Calculated properties

In experiments on BaGe3 (P63/mmc), a = 6.829, c = 5.03 Å (293 K, powder XRD). Within r2SCAN, BaGe3 (P63/mmc) is found to have an a of 6.872 Å and a c-axis length of 5.084 Å.
wurtzite GaN with Mg on 8.33% of the cation sites and Zr on 8.33% of the cation sites ((0001) film at -2% biaxial strain, one quasi-random Ga40Mg4Zr4N48 cell) was studied in r2SCAN (remark: not checked against measurements), where its lattice constant a equals 3.174 Å and its unit-cell parameter c equals 5.271 Å.
In the lab, Al3Li (Pm-3m) shows a = 4.01 Å (δ' (L12)). L12 Al3Li was studied in PBEsol, where its a equals 4.000 Å.
polar o-Hf0.5Zr0.5O2 with 3.12% of the cations replaced by Mg and 1.56% of the O sites left vacant as compensation ((111) thin film under +1% biaxial strain, one quasirandom Zr16Hf15MgO63 supercell) was studied in r2SCAN+rVV10 (remark: not checked against measurements), where its lattice constant a equals 5.266 Å, its b lattice parameter equals 5.064 Å and its unit-cell parameter c equals 5.087 Å.
Within HSE06, polar orthorhombic (Pca2_1) ZrO2, Ta on 12.5% of cation sites, compensating cation vacancies on 3.12% of cation sites (0 GPa, Zr27Ta4O64 quasirandom supercell, single configuration) (remark: not checked against measurements) is found to have a lattice constant a of 5.256 Å, a b lattice parameter of 5.032 Å and a unit-cell parameter c of 5.068 Å.
As measured, Re3N (P-6m2) has a = 2.811, c = 7.154 Å. Re3N (P-6m2) was studied in RPBE, where its a equals 2.839 Å and its c-axis length equals 7.193 Å.
Within LDA, Zr-substituted perovskite SrTiO3 (1 Zr on Ti sites per 4 formula units) (P1 film in (001) orientation, strained +2% along both in-plane directions, a ≤ b in the pseudocubic basis) (remark: not checked against measurements; for one orientation of the dopants) is found to have an a of 3.986 Å, a b-axis lattice constant of 3.986 Å, a c-axis length of 3.856 Å, a volume per formula unit of 61.27 Å³, a mean bridging-anion bond angle between neighbouring octahedra of 163.6 deg and a maximum deviation from 90° of the angles between lattice vectors of 0.1 deg.
NaCl-type GaN with 33.3% Mg and 16.7% Ta substitution on the cation sublattice (0 GPa, Ga24Mg16Ta8N48 quasirandom supercell, single configuration) was studied in LDA (remark: not checked against measurements), where its lattice constant a equals 4.266 Å.
Sr and Zr co-doped wurtzite GaN (12.5% and 12.5% of cation sites, respectively) (0 GPa, Ga36Sr6Zr6N48 quasirandom supercell, single configuration) was studied in r2SCAN+rVV10 (remark: not checked against measurements), where its lattice constant a equals 3.335 Å and its unit-cell parameter c equals 5.316 Å.
Within PBEsol, CaTiO3 (perovskite, 8 f.u.) with Y-for-Ti substitution (×2) and O vacancy (×1) (minimum-energy configuration among those sampled, fully optimized, P1 symmetry, a ≤ b ≤ c in pseudocubic notation) (remark: not checked against measurements) is found to have an a of 3.855 Å, a b-axis lattice constant of 3.870 Å, a c-axis length of 4.004 Å, a volume per formula unit of 59.73 Å³, a mean bridging-anion bond angle between neighbouring octahedra of 147.3 deg and a maximum deviation from 90° of the angles between lattice vectors of 0.5 deg.
Ca/Ge co-substituted GaN in the layered hexagonal phase, kept flat, with cation-site fractions of 16.7% and 16.7%, respectively (0 GPa, Ga32Ca8Ge8N48 quasirandom supercell, single configuration) was studied in LDA (remark: not checked against measurements), where its lattice constant a equals 3.402 Å and its unit-cell parameter c equals 4.569 Å.
Within LDA, zb-GaN:Si with Si on 6.25% of cation sites and compensating cation vacancies on 2.08% (0 GPa, Ga44Si3N48 quasirandom supercell, single configuration) (remark: not checked against measurements) is found to have a lattice constant a of 4.436 Å.